{"formula": "In2SeS", "sg": "Pmn21", "xc": "DFT-PBE", "lattice constant a [Å]": 4.089, "lattice constant b [Å]": 10.86, "density [g/cm³]": 5.128, "mean distance to the nearest neighbour [Å]": 2.608}
{"formula": "ZrTi3O8", "sg": "Cm", "xc": "DFT-PBEsol", "lattice constant a [Å]": 10.55, "lattice constant b [Å]": 3.837, "lattice constant c [Å]": 7.649, "density [g/cm³]": 4.165, "mean distance to the nearest neighbour [Å]": 1.927, "β of the conventional cell [°]": 110.9}
{"formula": "Hf2GeSiO8", "sg": "I-4", "xc": "DFT-PBEsol", "lattice constant a [Å]": 4.779, "lattice constant c [Å]": 10.40, "density [g/cm³]": 8.185, "mean distance to the nearest neighbour [Å]": 1.786}
{"formula": "WMoS3Te", "sg": "P3m1", "case": "-0.8% (0001) biaxial strain", "xc": "PBE+D3(BJ)", "lattice constant a [Å]": 3.207, "lattice constant c [Å]": 25.17, "density [g/cm³]": 7.462, "mean distance to the nearest neighbour [Å]": 2.457, "shortest distance from S to its first shell of neighbours [Å]": 2.393, "longest distance from S to its first shell of neighbours [Å]": 2.419}
{"formula": "ThOs2B2", "sg": "Fddd", "case": "+0.5% (010) biaxial strain", "xc": "DFT-r2SCAN", "lattice constant a [Å]": 6.627, "lattice constant b [Å]": 9.041, "lattice constant c [Å]": 10.18, "density [g/cm³]": 13.80, "mean distance to the nearest neighbour [Å]": 2.255, "shortest distance from B to its first shell of neighbours [Å]": 2.103}
{"formula": "LiTiPt2", "sg": "Fm-3m", "xc": "DFT-PBEsol", "lattice constant a [Å]": 6.079, "density [g/cm³]": 13.15, "mean distance to the nearest neighbour [Å]": 2.632}
{"formula": "TaNbO5", "sg": "Cmcm", "xc": "DFT-PBE", "lattice constant a [Å]": 7.462, "lattice constant b [Å]": 9.633, "lattice constant c [Å]": 7.466, "density [g/cm³]": 4.380, "mean distance to the nearest neighbour [Å]": 1.916}
{"formula": "ScYLu2O6", "sg": "R32", "xc": "DFT-PBEsol", "lattice constant a [Å]": 5.681, "lattice constant c [Å]": 14.18, "density [g/cm³]": 7.287, "mean distance to the nearest neighbour [Å]": 2.076}
{"formula": "CdZnSn2Sb4", "sg": "I-4", "xc": "DFT-PBE", "lattice constant a [Å]": 6.504, "lattice constant c [Å]": 13.01, "density [g/cm³]": 5.444, "mean distance to the nearest neighbour [Å]": 2.755, "shortest distance from Cd to its first shell of neighbours [Å]": 2.837, "longest distance from Cd to its first shell of neighbours [Å]": 2.837}
{"formula": "HfTiSi2O8", "sg": "Pm", "case": "-2% (001) biaxial strain", "xc": "DFT-PBE", "lattice constant a [Å]": 4.361, "lattice constant b [Å]": 2.859, "lattice constant c [Å]": 9.266, "density [g/cm³]": 5.902, "mean distance to the nearest neighbour [Å]": 1.853, "shortest distance from Ti to its first shell of neighbours [Å]": 1.905}
{"formula": "coesite (silica)", "case": "+2.25% (001) biaxial strain", "xc": "DFT-r2SCAN", "lattice constant a [Å]": 7.312, "lattice constant b [Å]": 12.68, "lattice constant c [Å]": 7.120, "density [g/cm³]": 2.807, "mean distance to the nearest neighbour [Å]": 1.619, "shortest distance from Si to its first shell of neighbours [Å]": 1.614, "lab value": "SiO2 (C2/c): a = 7.146, b = 12.392, c = 7.178 Å (single crystal, single-crystal X-ray diffraction, on the paper's own axes); unstrained SiO2 (α tridymite, C2/c): density 2270 kg/m³"}
{"formula": "Sr2HfTiO6", "sg": "P4/mmm", "case": "under an applied pressure of 3 GPa", "xc": "DFT-PBEsol", "lattice constant a [Å]": 5.610, "lattice constant c [Å]": 3.997, "density [g/cm³]": 6.568, "mean distance to the nearest neighbour [Å]": 2.126, "shortest distance from O to its first shell of neighbours [Å]": 1.930, "longest distance from O to its first shell of neighbours [Å]": 2.037}
{"formula": "KCoO2", "sg": "Cmme", "xc": "DFT (LDA)", "lattice constant a [Å]": 5.215, "lattice constant b [Å]": 5.217, "lattice constant c [Å]": 7.726, "density [g/cm³]": 4.109, "mean distance to the nearest neighbour [Å]": 2.010, "shortest distance from O to its first shell of neighbours [Å]": 1.725, "lab value": "KCoO2 (tetragonal, P4/nmm): density 3.65 g/cm³ (powder, directly measured, not X-ray density)"}
{"formula": "Ga4AlN5", "sg": "R3m", "xc": "DFT-PBEsol", "lattice constant a [Å]": 3.163, "lattice constant c [Å]": 38.73, "density [g/cm³]": 5.580, "mean distance to the nearest neighbour [Å]": 1.928, "shortest distance from Al to its first shell of neighbours [Å]": 1.889, "longest distance from Al to its first shell of neighbours [Å]": 1.919}
{"formula": "ZrV4N5", "sg": "Immm", "case": "uniaxial strain ∥ [100]: +1.2%", "xc": "DFT-r2SCAN", "lattice constant a [Å]": 3.026, "lattice constant b [Å]": 4.213, "lattice constant c [Å]": 14.91, "density [g/cm³]": 6.380, "mean distance to the nearest neighbour [Å]": 2.048, "shortest distance from N to its first shell of neighbours [Å]": 2.022}
{"formula": "Ga4TeSeS2", "sg": "P3m1", "case": "uniaxial strain ∥ [1-100]: +2%", "xc": "PBE+D3(BJ)", "lattice constant a [Å]": 3.828, "lattice constant c [Å]": 15.66, "density [g/cm³]": 4.649, "mean distance to the nearest neighbour [Å]": 2.451, "shortest distance from Se to its first shell of neighbours [Å]": 2.486, "longest distance from Se to its first shell of neighbours [Å]": 2.500}
{"formula": "Ag2Cr3SbO8", "sg": "R-3m", "xc": "PBE+U", "lattice constant a [Å]": 6.278, "lattice constant c [Å]": 15.54}
{"formula": "SnMoS4", "sg": "P-6m2", "case": "-2.4% biaxial strain in the (0001) plane", "xc": "rev-vdW-DF2", "lattice constant a [Å]": 3.305, "lattice constant c [Å]": 12.20, "density [g/cm³]": 4.933, "mean distance to the nearest neighbour [Å]": 2.487, "shortest distance from Sn to its first shell of neighbours [Å]": 2.531, "longest distance from Sn to its first shell of neighbours [Å]": 2.531}
{"formula": "ZrTa2WC4", "sg": "Cmmm", "case": "+1% (010) biaxial strain", "xc": "DFT-PBE", "lattice constant a [Å]": 6.424, "lattice constant b [Å]": 8.962, "lattice constant c [Å]": 3.213, "density [g/cm³]": 12.30, "mean distance to the nearest neighbour [Å]": 2.226, "shortest distance from C to its first shell of neighbours [Å]": 2.197}
{"formula": "V2Mo4TlO17", "sg": "P-3m1", "xc": "PBE+U", "lattice constant a [Å]": 5.489, "lattice constant c [Å]": 14.37}
{"formula": "marcasite-type ruthenium diantimonide", "sg": "Pnnm", "xc": "DFT-PBEsol", "lattice constant a [Å]": 5.957, "lattice constant b [Å]": 6.663, "lattice constant c [Å]": 3.174, "density [g/cm³]": 9.084, "mean distance to the nearest neighbour [Å]": 2.615, "lab value": "a = 5.951, b = 6.674, c = 3.179 Å (diffraction, on the paper's own axes), density 9.063 g/cm³ (loellingite, 298 K)"}
{"formula": "KSr2AsF2", "sg": "P-6m2", "case": "under an applied pressure of 2 GPa", "xc": "DFT-PBEsol", "lattice constant a [Å]": 3.985, "lattice constant c [Å]": 10.12, "density [g/cm³]": 3.905, "mean distance to the nearest neighbour [Å]": 2.836, "mean distance from the Sr site to its 6 nearest neighbours [Å]": 2.870}
{"formula": "MgCo6Ge3Si3", "sg": "P-6m2", "case": "at 1.5 GPa", "xc": "DFT-PBE", "lattice constant a [Å]": 4.985, "lattice constant c [Å]": 7.534, "density [g/cm³]": 6.966, "mean distance to the nearest neighbour [Å]": 2.379, "shortest distance from Mg to its first shell of neighbours [Å]": 2.543, "longest distance from Mg to its first shell of neighbours [Å]": 2.543}
{"formula": "Ru3Co2Al5", "sg": "P2/m", "xc": "DFT-PBE", "lattice constant a [Å]": 6.580, "lattice constant b [Å]": 2.964, "lattice constant c [Å]": 6.587, "density [g/cm³]": 7.187, "mean distance to the nearest neighbour [Å]": 2.526, "β of the conventional cell [°]": 90.05}
{"formula": "HfWO5", "sg": "Pmn21", "case": "under an applied pressure of 10 GPa", "xc": "DFT-PBE", "lattice constant a [Å]": 3.797, "lattice constant b [Å]": 3.865, "lattice constant c [Å]": 13.11, "density [g/cm³]": 7.633, "mean distance to the nearest neighbour [Å]": 1.885, "shortest distance from Hf to its first shell of neighbours [Å]": 1.954}
{"formula": "skutterudite LaRu4P12", "xc": "DFT-PBEsol", "lattice constant a [Å]": 8.037, "density [g/cm³]": 5.853, "mean distance to the nearest neighbour [Å]": 2.350, "lab value": "a = 8.06 Å (filled skutterudite, high-pressure synthesis)"}
{"formula": "LaLuAl2O6", "sg": "P-3m1", "case": "+2.25% (11-20) biaxial strain", "xc": "DFT-r2SCAN", "lattice constant a [Å]": 3.577, "lattice constant c [Å]": 11.66, "density [g/cm³]": 6.115, "mean distance to the nearest neighbour [Å]": 1.945, "shortest distance from Al to its first shell of neighbours [Å]": 1.801, "longest distance from Al to its first shell of neighbours [Å]": 1.822}
{"formula": "Ba2ZrTiO6", "sg": "P4mm", "case": "-2.4% (001) biaxial strain", "xc": "DFT-PBE", "lattice constant a [Å]": 4.052, "lattice constant c [Å]": 8.581, "density [g/cm³]": 6.008, "mean distance to the nearest neighbour [Å]": 2.152, "shortest distance from Zr to its first shell of neighbours [Å]": 2.028, "longest distance from Zr to its first shell of neighbours [Å]": 2.471}
{"formula": "BaSrTi2O6 (BST50)", "sg": "P4/mmm", "case": "uniaxial strain ∥ [001]: +3%", "xc": "DFT-PBEsol", "lattice constant a [Å]": 3.914, "lattice constant c [Å]": 8.114, "density [g/cm³]": 5.566, "mean distance to the nearest neighbour [Å]": 2.134, "shortest distance from Ba to its first shell of neighbours [Å]": 2.768, "longest distance from Ba to its first shell of neighbours [Å]": 2.869}
{"formula": "α-lithium aluminate", "sg": "R-3m", "case": "uniaxial strain ∥ [0001]: -1%", "xc": "DFT-PBE", "lattice constant a [Å]": 2.827, "lattice constant c [Å]": 14.19, "density [g/cm³]": 3.343, "mean distance to the nearest neighbour [Å]": 1.973, "shortest distance from Al to its first shell of neighbours [Å]": 1.927, "longest distance from Al to its first shell of neighbours [Å]": 1.927, "lab value": "unstrained LiAlO2 (α, NaHF2 type, R-3m): a = 2.801, c = 14.214 Å; unstrained LiAlO2 (α, R-3m): density 3.41 g/cm³"}
{"formula": "CuIn2Al3O8", "sg": "Cm", "case": "+1.6% (001) biaxial strain", "xc": "DFT-PBE", "lattice constant a [Å]": 17.37, "lattice constant b [Å]": 3.321, "lattice constant c [Å]": 5.652, "density [g/cm³]": 5.142, "mean distance to the nearest neighbour [Å]": 1.913, "shortest distance from Al to its first shell of neighbours [Å]": 1.798}
{"formula": "InGa2Al2N5", "sg": "R3m", "case": "-1.6% (11-20) biaxial strain", "xc": "DFT-r2SCAN", "lattice constant a [Å]": 3.179, "lattice constant c [Å]": 39.10, "density [g/cm³]": 5.435, "mean distance to the nearest neighbour [Å]": 1.912, "shortest distance from Al to its first shell of neighbours [Å]": 1.837, "longest distance from Al to its first shell of neighbours [Å]": 1.943}